1. stannite copper cadmium germanium selenide: GGA-PBEsol calculated widest gap near the Fermi level 0.210 eV, calculated gap between filled and empty levels 0.000 eV; vs experiment: band gap = 1.29 eV (300 K)
2. AgNO3 (lunar caustic) (space group P21212): GGA-PBEsol calculated widest gap near the Fermi level 1.911 eV, calculated gap between filled and empty levels 1.911 eV
3. HfCu3Cs2F12 (space group R-3m), neutral native Cu interstitial (Cu_i), 36 atoms/cell: HSE12s (remark: not the ground state; doubtful: the result may have an error that comes from the set-up or the analysis) calculated widest gap near the Fermi level 1.610 eV
4. α-cristobalite GeO2 (space group P41212): HSE calculated widest gap near the Fermi level 5.410 eV, calculated gap between filled and empty levels 5.410 eV; vs experiment: GeO2 (rutile, P42/mnm): optical gap = 5.35 eV (direct-allowed transition)
5. Al3Ga4N7 (space group Cm): HISS calculated widest gap near the Fermi level 4.860 eV, calculated gap between filled and empty levels 4.860 eV
6. 15R-zinc(II) sulfide, Te substitutional on S (Te_S) (site 1 of 5), 1 out of 15: r²SCAN+D3(BJ) calculated widest gap near the Fermi level 2.405 eV, calculated gap between filled and empty levels 2.405 eV; vs experiment: undoped ZnS (phase not stated): band gap = 3.7 eV (bulk)
7. ordered Hg0.25Zn0.75S (space group Pm), As substitutional on S (As_S) (site 3 of 4), 1 out of 16: r²SCAN calculated widest gap near the Fermi level 1.482 eV, calculated gap between filled and empty levels 0.000 eV
8. ordered Hf0.5Ti0.5NiSi (space group R3m), neutral missing Ni atom (v_Ni) (next to 3 Hf, 4 Si and 1 Ti), 24 atoms/cell: HSE calculated widest gap near the Fermi level 0.372 eV, calculated gap between filled and empty levels 0.372 eV
9. ordered Hf0.75Zr0.25O2 (space group C2/m), Ge substitutional on Hf (Ge_Hf) (site 1 of 2), 1 out of 12: rev-vdW-DF2 calculated widest gap near the Fermi level 3.096 eV, calculated gap between filled and empty levels 3.096 eV
10. Y2Sc2GaN5 (space group R3m), Pb substituting for Sc (site 2 of 2), 1 in 6: HSE calculated widest gap near the Fermi level 0.837 eV, calculated gap between filled and empty levels 0.663 eV, net spin moment of the cell 1 μB, largest spin moment on one atom 0.208 μB
11. Al5Ga2Sb7 (space group R3m), Pb substitutional on Al (Pb_Al) (site 3 of 5), with 6.67% lead: r²SCAN+rVV10 calculated widest gap near the Fermi level 0.369 eV, calculated gap between filled and empty levels 0.000 eV
12. AuSbTe (space group C2/c), S substitutional on Te (S_Te), 1 out of 12: DD-r²SCANH calculated widest gap near the Fermi level 0.769 eV, calculated gap between filled and empty levels 0.769 eV
13. Cd4S3Se (space group Pm), neutral S vacancy (site 3 of 3), 32-atom cell: r²SCAN calculated widest gap near the Fermi level 1.955 eV, calculated gap between filled and empty levels 1.955 eV
14. Pt3SnS4Se4 (space group P-3m1), Te substitutional on S (Te_S) (site 1 of 2), 1 out of 16: DD-RSH-CAM calculated widest gap near the Fermi level 0.724 eV, calculated gap between filled and empty levels 0.724 eV
15. ordered Ga0.375Al0.625As0.5Sb0.5 (space group R3m), Bi substitutional on Sb (Bi_Sb) (site 4 of 4), 1 out of 12: HISS calculated widest gap near the Fermi level 0.810 eV, calculated gap between filled and empty levels 0.810 eV
16. Ge5Si (space group P-6m2): PBE0-1/3 calculated widest gap near the Fermi level 1.802 eV, calculated gap between filled and empty levels 1.802 eV
17. Mg3Cd2HgS6 (space group Cm), neutral Mg vacancy (site 2 of 3), 36-atom cell: GGA-PBEsol (remark: doubtful: the moment doesn't fit the electron count, so bands are partly filled on this k-mesh) calculated widest gap near the Fermi level 1.477 eV, calculated gap between filled and empty levels 0.000 eV
18. wolframite-type scandium orthotantalate, Hf substitutional on Sc (Hf_Sc), 1 out of 4: HSE calculated widest gap near the Fermi level 5.514 eV, calculated gap between filled and empty levels 0.000 eV
19. Rb2LiAsO4 (space group Cmc21), N substituting for O (site 3 of 3), 1 in 24: HSE calculated widest gap near the Fermi level 2.745 eV, calculated gap between filled and empty levels 2.745 eV, net spin moment of the cell 1 μB, largest spin moment on one atom 0.634 μB
20. Cd3AsI3 (space group Pm), Sn substituting for As, 1 in 4: r²SCAN calculated widest gap near the Fermi level 0.404 eV
21. stannite AZTS, Nb substitutional on Ag (Nb_Ag), 1 out of 10: HSE calculated widest gap near the Fermi level 0.834 eV, calculated gap between filled and empty levels 0.000 eV
22. AlIn2Sc4N7 (space group Imm2), neutral In on the Sc site (In_Sc) (site 4 of 4), 28 atoms/cell: RS-DDH+SOC calculated widest gap near the Fermi level 2.485 eV, calculated gap between filled and empty levels 2.485 eV
23. Sr2GeO4 (strontium orthogermanate) (space group P21/c), Ru substitutional on Ge (Ru_Ge), 1 out of 4: SCAN+rVV10 calculated widest gap near the Fermi level 1.955 eV, calculated gap between filled and empty levels 1.211 eV
24. In3Ga3Al2N8 (space group C222): r²SCAN calculated widest gap near the Fermi level 1.441 eV, calculated gap between filled and empty levels 1.441 eV